Computed values

GaLuB<sub>2</sub>O<sub>6</sub> (space group R-3, no. 148) was studied in r2SCAN0, where its calculated widest DOS gap near the Fermi level E<sub>F</sub> equals 8.059 eV and its calculated E<sub>gap</sub> (HOMO-LUMO) equals 8.059 eV.

Within HSE06, BeNa<sub>2</sub>GeAs<sub>2</sub> (space group P3m1, no. 156) is found to have a calculated widest DOS gap near the Fermi level E<sub>F</sub> of 1.653 eV and a calculated E<sub>gap</sub> (HOMO-LUMO) of 1.653 eV.

Within HSE06, the neutral V<sub>O</sub> defect (6-fold site) in MnCa<sub>2</sub>O<sub>4</sub> (space group Cmce, no. 64) (28-atom supercell) (remark: not the ground state) is found to have a calculated widest DOS gap near the Fermi level E<sub>F</sub> of 0.616 eV, a calculated E<sub>gap</sub> (HOMO-LUMO) of 0.000 eV, a total spin moment m<sub>s</sub> of the cell of 14 μ_B and a largest on-site spin moment of 3.527 μ_B.

The Cl<sub>Te</sub> defect (next to 2 Cd and 2 Zn) in Zn<sub>2</sub>Cd<sub>2</sub>SeTe<sub>3</sub> (space group P-4m2, no. 115) (1 out of 12) was studied in HSE06, where its calculated widest DOS gap near the Fermi level E<sub>F</sub> equals 1.251 eV and its calculated E<sub>gap</sub> (HOMO-LUMO) equals 0.000 eV.

Within HSEsol, the Te<sub>S</sub> defect (2-fold site) in CuPS<sub>3</sub> (space group P4<sub>2</sub>/mnm, no. 136) (1 out of 24) is found to have a calculated widest DOS gap near the Fermi level E<sub>F</sub> of 1.739 eV and a calculated E<sub>gap</sub> (HOMO-LUMO) of 1.739 eV. As measured, undoped CuPS3 (P42/mnm) has a band gap of 2.2 eV (298 K, UV-vis diffuse reflectance).

Within HSE06+D3(BJ), SnCdO<sub>2</sub> (space group P2<sub>1</sub>/m, no. 11) is found to have a calculated widest DOS gap near the Fermi level E<sub>F</sub> of 1.574 eV and a calculated E<sub>gap</sub> (HOMO-LUMO) of 1.574 eV.

Ti<sub>2</sub>MgCaO<sub>6</sub> (space group R3, no. 146) was studied in HSE06, where its calculated widest DOS gap near the Fermi level E<sub>F</sub> equals 5.330 eV and its calculated E<sub>gap</sub> (HOMO-LUMO) equals 5.330 eV.

Within HISS, Ga<sub>5</sub>In<sub>3</sub>P<sub>8</sub> (space group Amm2, no. 38) is found to have a calculated widest DOS gap near the Fermi level E<sub>F</sub> of 2.377 eV and a calculated E<sub>gap</sub> (HOMO-LUMO) of 2.377 eV.

Within HSE06, cubic Si<sub>3</sub>N<sub>4</sub> is found to have a calculated widest DOS gap near the Fermi level E<sub>F</sub> of 4.816 eV and a calculated E<sub>gap</sub> (HOMO-LUMO) of 4.816 eV. As measured, Si3N4 (Fd-3m) has a band gap of 5.05 eV.

GaAlPSb (space group P-4m2) was studied in HSEsol, where its calculated widest DOS gap near the Fermi level E<sub>F</sub> equals 0.984 eV and its calculated E<sub>gap</sub> (HOMO-LUMO) equals 0.984 eV.

Within HSE06, the Ti<sub>V</sub> defect in InVF<sub>3</sub> (space group Pm-3m, no. 221) (1 out of 6) is found to have a calculated widest DOS gap near the Fermi level E<sub>F</sub> of 1.237 eV, a calculated E<sub>gap</sub> (HOMO-LUMO) of 0.954 eV, a total spin moment m<sub>s</sub> of the cell of 1 μ_B and a largest on-site spin moment of 2.449 μ_B.

Within LDA+U, the Cd<sub>Zn</sub> defect in LiNbO3-type TiZnO<sub>3</sub> (1 out of 8) is found to have a calculated widest DOS gap near the Fermi level E<sub>F</sub> of 3.180 eV and a calculated E<sub>gap</sub> (HOMO-LUMO) of 3.180 eV. Experiment gives undoped TiZnO3 (R-3) a band gap of 3.06 eV.

CdThNAs (space group R-3m, no. 166) was studied in HSE06, where its calculated widest DOS gap near the Fermi level E<sub>F</sub> equals 1.110 eV and its calculated E<sub>gap</sub> (HOMO-LUMO) equals 1.110 eV.

The Sn<sub>Ge</sub> defect in Ca<sub>2</sub>GeO<sub>4</sub> (space group Fddd, no. 70) (1 out of 4) was studied in r²SCAN, where its calculated widest DOS gap near the Fermi level E<sub>F</sub> equals 3.813 eV and its calculated E<sub>gap</sub> (HOMO-LUMO) equals 3.813 eV.

GaIn<sub>6</sub>P<sub>3</sub>As<sub>4</sub> (space group R3m, no. 160) was studied in HSE06, where its calculated widest DOS gap near the Fermi level E<sub>F</sub> equals 0.717 eV and its calculated E<sub>gap</sub> (HOMO-LUMO) equals 0.717 eV.

Within PBEsol, the Sn<sub>Sb</sub> defect (next to 4 Al) in Al<sub>3</sub>In<sub>2</sub>As<sub>3</sub>Sb<sub>2</sub> (space group Imm2, no. 44) (1 out of 10) is found to have a calculated widest DOS gap near the Fermi level E<sub>F</sub> of 0.269 eV and a calculated E<sub>gap</sub> (HOMO-LUMO) of 0.000 eV.

Within r2SCAN+D3(BJ)-ATM, the Sb<sub>Si</sub> defect in Cs<sub>2</sub>SiF<sub>6</sub> (space group Fm-3m, no. 225) (1 out of 4) is found to have a calculated widest DOS gap near the Fermi level E<sub>F</sub> of 3.891 eV and a calculated E<sub>gap</sub> (HOMO-LUMO) of 0.749 eV.

Within r2SCAN+D3(BJ)-ATM, KAsS3 (space group P21) is found to have a calculated widest DOS gap near the Fermi level E<sub>F</sub> of 2.100 eV and a calculated E<sub>gap</sub> (HOMO-LUMO) of 2.100 eV.

Na substituting for Si (site 2 of 3) in open-framework Si (Si24) (space group Cmcm) (1 in 36) was studied in HISS, where its calculated widest DOS gap near the Fermi level E<sub>F</sub> equals 0.567 eV, its calculated E<sub>gap</sub> (HOMO-LUMO) equals 0.567 eV, its total spin moment m<sub>s</sub> of the cell equals 1 μ_B and its largest on-site spin moment equals 0.268 μ_B. As measured, undoped Si (Cmcm) has a band gap of 1.29 eV (powder, optical absorption edge).

A neutral Cl vacancy in Cs2KRhCl6 (space group Fm-3m) (40-atom cell) was studied in HSE06, where its calculated widest DOS gap near the Fermi level E<sub>F</sub> equals 2.427 eV, its calculated E<sub>gap</sub> (HOMO-LUMO) equals 2.427 eV, its total spin moment m<sub>s</sub> of the cell equals 1 μ_B and its largest on-site spin moment equals 0.747 μ_B.

Within r2SCAN0, the Er<sub>Cd</sub> defect in rocksalt CdS (1 out of 16) (remark: doubtful) is found to have a calculated widest DOS gap near the Fermi level E<sub>F</sub> of 1.083 eV, a calculated E<sub>gap</sub> (HOMO-LUMO) of 0.000 eV, a total spin moment m<sub>s</sub> of the cell of 2.75 μ_B and a largest on-site spin moment of 2.700 μ_B. Measurements on undoped CdS (P63mc) find a band gap of 2.42 eV.

Within r2SCANh, Sb substituting for P in hexagonal BiPO4 (space group P3121) (1 in 6) is found to have a calculated widest DOS gap near the Fermi level E<sub>F</sub> of 4.282 eV and a calculated E<sub>gap</sub> (HOMO-LUMO) of 4.282 eV. In experiments on BiPO4 (P21/c), the optical gap is 3.8 eV (from a Tauc plot for an indirect gap, at an unstated temperature, by diffuse reflectance, on a powder).

The neutral In<sub>Al</sub> defect in AlInCaS<sub>4</sub> (space group Cmcm, no. 63) (28-atom supercell) was studied in HSE06, where its calculated widest DOS gap near the Fermi level E<sub>F</sub> equals 2.554 eV and its calculated E<sub>gap</sub> (HOMO-LUMO) equals 2.554 eV.

Within LC-ωPBE, a neutral Mn-on-Pd antisite in MnPdO4 (space group P21/c) (36-atom cell) (remark: doubtful) is found to have a calculated widest DOS gap near the Fermi level E<sub>F</sub> of 6.479 eV and a calculated E<sub>gap</sub> (HOMO-LUMO) of 6.479 eV.

Within HSE12s+SOC, KCd4P3 (space group R-3m) is found to have a calculated widest DOS gap near the Fermi level E<sub>F</sub> of 0.640 eV and a calculated E<sub>gap</sub> (HOMO-LUMO) of 0.640 eV.

Al substituting for Zn (next to 4 Ir and 4 Zn) in TaIrZn2 (space group F-43m) (1 in 16) was studied in HSEsol, where its calculated widest DOS gap near the Fermi level E<sub>F</sub> equals 0.348 eV and its calculated E<sub>gap</sub> (HOMO-LUMO) equals 0.000 eV.

Within HSE06, Cd<sub>2</sub>YSbO<sub>6</sub> (space group R3, no. 146) is found to have a calculated widest DOS gap near the Fermi level E<sub>F</sub> of 3.540 eV and a calculated E<sub>gap</sub> (HOMO-LUMO) of 3.540 eV.

A neutral Te vacancy (next to 2 Mg, 3 Pb and 1 Sn) in MgPb3Sn2Te6 (space group P-1) (36-atom cell) was studied in PBEsol, where its calculated widest DOS gap near the Fermi level E<sub>F</sub> equals 0.490 eV and its calculated E<sub>gap</sub> (HOMO-LUMO) equals 0.490 eV.

Within DD-r2SCANH, the neutral O<sub>i</sub> defect in AlNaPH (space group P6<sub>3</sub>mc, no. 186) (72-atom supercell) is found to have a calculated widest DOS gap near the Fermi level E<sub>F</sub> of 3.866 eV and a calculated E<sub>gap</sub> (HOMO-LUMO) of 3.866 eV.

Within HSE06, a neutral Ca vacancy in SrCaZn2As3 (space group P-1) (28-atom cell) is found to have a calculated widest DOS gap near the Fermi level E<sub>F</sub> of 0.786 eV and a calculated E<sub>gap</sub> (HOMO-LUMO) of 0.000 eV.

Within DD-r2SCANH, the Ca<sub>Sr</sub> defect in SrGeOSe<sub>2</sub> (space group P2<sub>1</sub>2<sub>1</sub>2<sub>1</sub>, no. 19) (1 out of 8) is found to have a calculated widest DOS gap near the Fermi level E<sub>F</sub> of 4.309 eV and a calculated E<sub>gap</sub> (HOMO-LUMO) of 4.309 eV. When undoped SrGeOSe2 (orthorhombic, P212121) is measured, the band gap is 3.16 eV.

The neutral Te<sub>Cd</sub> defect (site 4 of 8) in Cd<sub>8</sub>S<sub>6</sub>SeTe (space group R3m, no. 160) (48-atom supercell) was studied in r²SCAN, where its calculated widest DOS gap near the Fermi level E<sub>F</sub> equals 0.321 eV and its calculated E<sub>gap</sub> (HOMO-LUMO) equals 0.321 eV.